DFT results

CdSiAs2 (space group R3m) (+2.4% biaxial strain in the (0001) plane, other dimensions held) was studied in SCAN, where its density of states within about 0.2 eV of the Fermi energy equals 0.233 states/eV per atom.
As measured, WN (P-6m2) has a = 2.893, c = 2.826 Å (delta, hexagonal) and a density of 15940 kg/m³ (hexagonal). delta-WN (space group P-6m2) was studied in DFT (PBE), where its cell length a equals 2.864 Å, its cell length c equals 2.904 Å, its ρ equals 15.92 g/cm³ and its avg. NN distance r_NN equals 2.201 Å.
CdZnSe2 (space group P3m1, No. 156) was studied in r2SCAN meta-GGA, where its C33 equals 108.3 GPa, its C44 equals 17.22 GPa, its Poisson's ratio (Hill) equals 0.339, its longitudinal wave speed c_L in a polycrystal equals 3.917 km/s, its transverse acoustic velocity v_T in polycrystalline form equals 1.933 km/s and its Debye temperature derived from elastic moduli equals 219.2 K.
Within DFT (PBEsol), TaNb3N4 (space group P-6m2, No. 187) (-1.5% uniaxial strain along [0001]) is found to have an avg. transverse strain ε_T of 0.277 %.
Experimentally, Ti (P6/mmm) has a shear modulus of 60 GPa (polycrystal, resonant ultrasound), a Young's modulus of 152 GPa (polycrystal, resonant ultrasound), a C11 of 178.9 GPa (300 K, measured polycrystal stiffness), a C12 of 90.2 GPa (300 K, measured polycrystal stiffness), a C13 of 60.8 GPa (300 K, measured polycrystal stiffness) and a C33 of 228.4 GPa (300 K, measured polycrystal stiffness). omega-phase titanium was studied in EAM (force field), where its isotropic shear modulus μ (Hill approximation) equals 32.28 GPa, its E_VRH equals 87.99 GPa, its C11 equals 178.7 GPa, its C12 equals 100.5 GPa, its C13 equals 47.25 GPa and its C33 equals 214.7 GPa.
Within SevenNet-l3i5 (machine-learned potential), LaTiAsO6 (space group P312, No. 149) is found to have an isotropic shear modulus μ (Hill approximation) of 52.98 GPa, an E_VRH of 140.6 GPa, a C11 of 247.2 GPa, a C12 of 117.2 GPa, a C13 of 86.49 GPa and a C33 of 175.4 GPa.
SnHgSeTe (space group Pm) (+1.6% biaxial strain in the (100) plane) was studied in rev-vdW-DF2 (remark: doubtful: the k-mesh, or the interpolation on it, may be too coarse), where its density of states within about 0.2 eV of the Fermi energy equals 0.437 states/eV per atom.
Within DFT (PBE), CuFeHf2O6 (space group R3, No. 146) is found to have a largest atomic spin magnetic moment of 3.722 μB.
Within DFT (PBEsol), B2NP (space group R-3m) is found to have an atomic volume of 7.6 Å³ per atom.
YInGa2N4 (space group I-4) was studied in r2SCAN meta-GGA, where its average electron effective mass equals 0.21 mₑ.
A nanosheet of thallium(I) bromide (+0.8% biaxial strain in its plane) was studied in DFT (PBE) (remark: without LO-TO splitting), where its highest optical phonon frequency at Γ equals 108 cm-1.
MnP2FeO6 (space group R3) (-1% biaxial strain in the (0001) plane) was studied in DFT (PBE), where its largest atomic spin magnetic moment equals 3.900 μB, its elastic strain energy equals 0.923 meV/atom and its ⟨σ_∥⟩ (tension positive) equals -0.954 GPa.
Within LAK, SiGe5N8 (space group Pm) (+3% biaxial strain in the (001) plane) is found to have an average electron effective mass of 0.28 mₑ.
PtPdSi2 (space group P21/m, No. 11) was studied in optB88-vdW, where its density of states within about 0.2 eV of the Fermi energy equals 0.256 states/eV per atom.
In experiments on unstrained WPO5 (Pna21), the volume is 13.67 Å³/atom (diffraction). WPO5 (space group Pnma) (+1% biaxial strain in the (001) plane) was studied in PET-OMAD-S (machine-learned potential), where its atomic volume equals 14.3 Å³ per atom.
Au2In3Sn (space group R3m) was studied in r²SCAN+SOC, where its density of states within about 0.4 eV of the Fermi energy equals 0.314 states/eV per atom.